Computed values

NiO (101) in P4₂/mmc, 4.9 Å slab
functional: PBEsol+U
theoretical lowest direct bandgap: 1.299 eV
experimental value: bulk NiO (R-3m): band gap = 4.0 eV (powder, O K-edge x-ray emission and absorption)